monoclinic Cs4RhO5 (P21/m, monoclinic) by r²SCAN => average volume per atom 23.4 Å^3/atom
Co2GaAl (P4/mmm) by r²SCAN => calculated band gap 0.00 eV
MgScAlO4 (R3m) by r2SCAN+rVV10 => ΔE_f -3.42 eV atom⁻¹
orthorhombic CaCuPb3 (Cmmm, orthorhombic) by r²SCAN => ΔE_f -0.16 eV atom⁻¹
hexagonal Sc4GeN3 (P63/mmc, hexagonal) by r²SCAN => degree of elongation of the equilibrium particle shape 1.63, flatness of the Wulff construction 1, dominant facet family's share of the equilibrium crystal shape (ECS) area 56 %, mean specific surface energy of the Wulff polyhedron 1.698 J m-2, E_form (5 nm NP) -1.640 eV atom⁻¹, sphericity of the Wulff shape 0.91
monoclinic LaCO (C2/m, monoclinic) by r2SCAN+rVV10 => density 5.41 g/cc, decomposition energy ΔE_d (compound minus competing phases) 49 meV per atom, cohesion energy 7.08 eV atom⁻¹
LiNb3O8 (P21/c), Rh on Nb's site by the study of a defect (r2SCAN, along one configuration coordinate) => FWHM of the defect emission band at 300 K 0.56 eV, Huang-Rhys factor of the defect 6.5
monoclinic Y24Al7OsO48 (Cm, monoclinic) by HSE06 => calculated band gap 1.98 eV
hexagonal SrRh3Ga2 (P6/mmm, hexagonal) by r²SCAN => calculated band gap 0.00 eV
Ti2MoHg (Fm-3m) by r²SCAN => ΔE_f -0.06 eV atom⁻¹
orthorhombic MgSiAsP (I212121, orthorhombic), (102) slab by the study of adsorption in HSE06 (starting from r2SCAN's structures) => oxygen adsorption energy calculated with the HSE06 hybrid functional 0.04 eV, sulfur adsorption energy calculated with the HSE06 hybrid functional -0.47 eV, ΔΔE_ads(O − S) from HSE06 hybrid DFT 0.51 eV
monoclinic Zn8TiSn15O40 (Cm, monoclinic) by HSEsol => average volume per atom 12.6 Å^3/atom
triclinic TiSn4O10 (P-1, triclinic) by G0W0@r2SCAN (with r2SCAN's spin-orbit coupling added) => calculated spin-orbit-corrected G0W0 minimum direct gap 4.02 eV, lowest direct bandgap relative to the fundamental bandgap (one-shot GW with spin-orbit interaction) 0.00 eV
CdSO4 (Cmcm) by HSE06 => ΔE_f -1.45 eV atom⁻¹ [experimental value: CdSO4 (orthorhombic, Pmn21): formation enthalpy = -933 kJ/mol (298 K)]
Nd2W2C3 (C2/m) by r2SCAN, for its lowest face => surface energy 1.48 J m-2, work function Φ 3.26 eV
CsCl-type ScSb by r2SCAN+rVV10 => ΔE_f -0.69 eV atom⁻¹ [experimental value: ScSb (Fm-3m): formation enthalpy = -224 kJ/mol, or -1.161 eV/atom (298 K, direct synthesis calorimetry)]